DFT results

Crystal, Symmetry, Case, Functional, Remark, Computed band gap [eV], experiment
Rb₂MgO₂, "Ibam, no. 72", -, BEEF-vdW, -, 2.37, -
In₂AlGaSe₄, "P1, no. 1", -1.6% (001) biaxial strain, DFT (LDA), -, 0.15, -
chalcopyrite CuBTe₂, -, -, DFT (LDA), -, 1.05, -
HfGeO₄, "I4₁/a, no. 88", under uniaxial strain of +2.4% in the [100] direction, hybrid DFT (HSE06), -, 6.00, -
AlBNP, "P3m1, no. 156", -, DFT (PBEsol), -, 1.13, -
Hf3BN2, Immm, "-2.25% biaxial strain in the (001) plane, other dimensions held", HSE03, -, 0.00, -
chalcopyrite ZnSnN₂, -, -, MS-B86bl, -, 0.00, -
Ag2HgSnS4, I-42m, +1% uniaxial strain along [001], hybrid DFT (HSE06), -, 1.02, unstrained Ag2HgSnS4 (orthorhombic): band gap = 1.45 eV (77 K)
BiSAt, P21/m, -, HSE06+D3(BJ), -, 1.72, -
alpha-quartz SiO₂, -, +2% (0001) biaxial strain, DD-PBE0, -, 10.29, "unstrained SiO2 (quartz, P3121): band gap = 9.0 eV (approximate)"
CaBi2O6, P-31m, +1% biaxial strain in the (0001) plane, MGGAC, -, 1.97, -
ordered Mg₀.₇₅Zn₀.₂₅O, "P-6m2, no. 187", -, vdW-DF-cx, -, 2.34, -
ScBiV₂O₈, "I-4m2, no. 119", -, r2SCANh, -, 3.23, -
CaFeOS, "Cmc2₁, no. 36", -, r2SCAN0, -, 3.90, "CaFeOS (polar hexagonal layered, CaZnOS type, P63mc): band gap = 1.43 eV (powder, diffuse reflectance UV-visible spectroscopy)"
wurtzite MgTe, "P6₃mc, no. 186", shear strain of +1.5% between the [11-20] and [1-100] directions, revPBE0, -, 4.03, "unstrained MgTe (β, wurtzite, P63mc): band gap = 3.49 eV (direct)"
MoSeTe, "R3m, no. 160", "+3% biaxial strain in (0001), no Poisson relaxation", DFT (LDA), -, 0.46, -
BaPt₃Ge₂, "P6/mmm, no. 191", -, hybrid DFT (HSE06), -, 0.00, -
CdNb2O6, C2/m, -, hybrid DFT (HSE06), -, 5.02, -
La₄RuAu, "Cmmm, no. 65", -, HSEsol, -, 0.00, -
Y₄SiGe₃O₁₄, "Pm, no. 6", -, DD-RSH-CAM, -, 7.82, -
CuAlO2, I-42d, -, HISS, doubtful, 2.61, -
BaLaNO, R3m, +0.5% biaxial strain in the (10-10) plane, PBEsol+D4, -, 0.82, -
LiMg₂Ir₃Ni₃Ga₃, "Imm2, no. 44", -, hybrid DFT (HSE06), -, 0.00, -
BaSr₃H₄As₄, "Imm2, no. 44", -, rev-vdW-DF2, -, 0.98, -
RbAuS₂, "P4/mbm, no. 127", -, hybrid DFT (HSE06), -, 2.17, -
9R-BaRuO3, R-3m, "+1.6% uniaxial strain along [0001], other dimensions held", WC, -, 0.00, -
GeP, "P-3m1, no. 164", -, r2SCANh, -, 0.33, GeP (C2/m): band gap = 0.9 eV
Fe5Ni, P4/mmm, -, r2SCAN-L, not the ground state, 0.00, -
CdI2-type SiS2, P-3m1, "+1% uniaxial strain along [11-20], other dimensions held", HSE06+D3(BJ), -, 2.16, -
W₂CrSe₄Te₂, "P3m1, no. 156", under uniaxial strain of -1.2% in the [0001] direction, GW (G0W0 from HSE06), not the ground state; doubtful: the differences between the cells may be largely numerical noise or rounding, 0.88, -
CuZnBi, "F-43m, no. 216", using the CuSnBi cell parameters, hybrid DFT (HSE06), -, 0.00, -
Ti₆Al₂N, "P-3m1, no. 164", -, hybrid DFT (HSE06), -, 0.00, -